First-principles data

| Compound | Symmetry | Case | Method | Remark | Result | observed |
|---|---|---|---|---|---|---|
| AlVO3 | P-1 | - | r²SCAN+U | - | largest atomic moment 1.49 μB; magnetisation 0.00 T; lead of parallel spins over the best other order -25 meV per magnetic atom | - |
| chromium(II) sulfide (CrS) | #14 | - | DFT-r2SCAN | - | volume 17 Å³/atom | CrS (P63/mmc): volume 14.81 Å³/atom (diffraction) |
| ordered BaTe0.2S0.8 | #166 | - | r²SCANh | - | volume 35 Å³/atom | - |
| Cr2O12Si5 | #1 | - | r²SCAN+U | - | volume 14 Å³/atom | - |
| Ca2Hf7O16 | #148 | - | the RPA on formation and cohesion (on r²SCAN's orbitals) | - | cohesive energy by the RPA 7.20 eV per atom; formation energy by the RPA -3.72 eV per atom | - |
| S3ScTm | #161 | - | DFT-r2SCAN | - | formation energy -2.3 eV/atom | - |
| Au2CaMo4 | #65 | - | DFT-r2SCAN | - | volume 18 Å³/atom | - |
| Li7S12V5 | #2 | - | DFT-r2SCAN | - | bulk modulus 61 GPa | - |
| GeReS3 | #14 | - | vdW-DF-cx | - | volume 19 Å³/atom | - |
| AsCuGeHf | #129 | - | DFT-r2SCAN | - | formation energy -0.6 eV/atom | - |
| Bi4ScSi | #2 | - | r²SCAN+rVV10 | - | volume 29 Å³/atom | - |
| CuVF4 | P21/c | - | r²SCAN+U | - | formation energy -2.5 eV/atom | - |
| Li5NbP3 | Imm2 | - | DFT-r2SCAN | the magnetic order is undecided | net magnetic moment 0.1 μB/atom | - |
| Ag4TeO5 | I-4m2 | - | DFT-r2SCAN | - | calculated band gap 0.4 eV | - |
| O6RuVY | #14 | - | DFT-r2SCAN | - | calculated band gap 0.4 eV | - |
| LaMo3O12Sr3 | #2 | - | DFT-HSE06 | - | formation energy -2.6 eV/atom | - |
| CuHgO2 | P21/c | - | r²SCAN+U | not an altermagnet | spin polarisation of a current along its best direction 0.00 %; largest altermagnetic splitting 0.00 eV; mean altermagnetic splitting 0.000 eV | - |
| Ga3MoO8Zn2 | #95 | - | DFT-HSE06 | - | volume 11 Å³/atom | - |
| Ca3CuN3Ni2 | #66 | - | DFT-PBEsol | - | volume 15 Å³/atom | - |
| Cu5SeS4 | C2/m | - | r²SCAN+rVV10 | - | net magnetic moment 0.0 μB/atom | - |
| NiO3Rb2 | #63 | - | DFT-r2SCAN | - | formation energy -1.2 eV/atom | - |
| B3Cr5 (001) | #140 | different surface termination, without spin polarization | DFT-r2SCAN | - | surface energy 3.6 J/m2 | - |
| O5SrY2Zn | #130 | - | PET-MAD, harmonic, on a structure that the potential relaxed and DFT didn't | - | lowest optical phonon at Γ (negative if imaginary) by a learned potential 63 cm⁻¹; highest phonon at Γ without the LO shift by a learned potential 736 cm⁻¹; lowest phonon among the waves that double the cell (negative if imaginary) by a learned potential 42 cm⁻¹; most imaginary phonon (negative, or 0 if there is none) by a learned potential 0 cm⁻¹; top of the phonon spectrum by a learned potential 746 cm⁻¹; mean phonon frequency by a learned potential 282 cm⁻¹ | - |
| NbRuTe6W | #4 | - | r²SCAN+rVV10 | - | formation energy -0.3 eV/atom | - |
| CrRh2Ru2 | #139 | - | DFT-r2SCAN | - | shear modulus 163 GPa; Young's modulus 402 GPa | - |
| Fe2ScVO6 | R3 | start: HSE06 | spin-polarised G0W0 from HSE06 | - | margin from the conduction edge up to the lowest empty d level by G0W0 from HSE06 0.00 eV | - |
| GaV2O4 | I41/amd | - | r²SCAN+U | - | formation energy -2.4 eV/atom | - |
| Al9Fe21O40 | #5 | - | r²SCAN+U | - | bulk modulus 187 GPa | - |
| Bi3Pd2SrY | #129 | - | DFT-r2SCAN | - | density 8.93 g/cm³; energy above competing phases 130 meV/atom; cohesive energy 3.70 eV/atom; states at Fermi level 0.65 per eV per atom | - |
| Cr2SnGe | Pmma | - | DFT-r2SCAN | - | formation energy 0.1 eV/atom | - |
| Sr4BiSbTe | I212121 | light: sun, lifetime: 1, gap: HSE06, bands: semilocal | HSE06, with r²SCAN's spin-orbit correction | - | calculated band gap in the cell 1.49 eV | - |
| Ag2O4RuZn | #12 | - | DFT-r2SCAN | - | calculated least direct gap 0.32 eV | - |